Simulation summary

With PBE, we obtain for TiAl2 (P-3m1) an atomic volume of 16.7 A^3/atom. In experiments on TiAl2 (Cmmm), the volume is 16.09 Å³/atom (diffraction).
Calculations on AlB$_2$N$_2$P (I$\bar{4}$m2) (-2.4% isotropic strain within the (001) plane) with PBEsol yield an atomic volume of 9.0 A^3/atom.
Calculations on galena (lead monosulfide) (Fm$\bar{3}$m) (+3% isotropic strain within the (001) plane) with PBEsol yield an atomic volume of 27.1 A^3/atom. In experiments on unstrained PbS (Fm-3m), the volume is 25.91 Å³/atom (150 K, diffraction).
Calculations on MoSi2-type Hf2Cu (I4/mmm) with LDA yield an atomic volume of 17.4 A^3/atom. As measured, it has a volume of 18.64 Å³/atom (diffraction).
With PBE, we obtain for rutile GeO2 (P42/mnm) an atomic volume of 9.8 A^3/atom. When it is measured, the volume is 9.26 Å³/atom (diffraction).
Calculations on LuAuGe (P63mc) (+4.5% biaxial strain in the (0001) plane) with r2SCAN yield an atomic volume of 21.1 A^3/atom. In experiments on unstrained LuAuGe (P63mc), the volume is 19.68 Å³/atom (diffraction).
Calculations on MgGeSe$_3$ (R$\bar{3}$) with PET-OMAD-S (machine-learned potential) yield an atomic volume of 22.2 A^3/atom.
With PET-MAD-S 1.6 (machine-learned potential), we obtain for AlB2As3 (I-4m2) an atomic volume of 16.5 A^3/atom.
With PBE, we obtain for hexagonal diamond elemental silicon (P6$_3$/mmc) (uniaxially strained by +1.6% along [11$\bar{2}$0]) an atomic volume of 20.7 A^3/atom. Experiment gives unstrained Si (Fd-3m) a volume of 20.02 Å³/atom (diffraction).
Calculations on NbZr$_3$N$_4$ (P$\bar{6}$m2) with PBEsol yield an atomic volume of 11.4 A^3/atom.
With PET-OMAD-S (machine-learned potential), we obtain for cubic strontium difluoride (Fm$\bar{3}$m) (pressure: 20 GPa) an atomic volume of 13.3 A^3/atom. In the lab, SrF2 (Fm-3m) at ambient pressure shows a volume of 15.54 Å³/atom (diffraction).
With PBEsol, we obtain for rhombohedral yttrium oxide fluoride (R$\bar{3}$m) (pressure: 5 GPa) an atomic volume of 12.4 A^3/atom. In experiments on YOF (R-3m) at ambient pressure, the volume is 13.10 Å³/atom (diffraction).
Calculations on PbSb2O6 (P-31m) (at 12 GPa) with PET-OMat-S (machine-learned potential) yield an atomic volume of 13.6 A^3/atom. In the lab, PbSb2O6 (P-31m) at ambient pressure shows a volume of 14.54 Å³/atom (diffraction).
Calculations on omega-titanium with AM05 yield an atomic volume of 16.4 A^3/atom. In the lab, Ti (P63/mmc) shows a volume of 17.66 Å³/atom (diffraction).
With RPBE+D3, we obtain for CsAu (caesium auride) (Pm$\bar{3}$m) (-1.2% isotropic strain within the (110) plane) an atomic volume of 45.6 A^3/atom. In experiments on unstrained CsAu (Pm-3m), the volume is 38.60 Å³/atom (293 K, diffraction).
With PBEsol+D3, we obtain for H$_2$CdO$_2$ (P$\bar{3}$m1) an atomic volume of 9.2 A^3/atom. Experiment gives H2CdO2 (Cm) a volume of 9.85 Å³/atom (diffraction).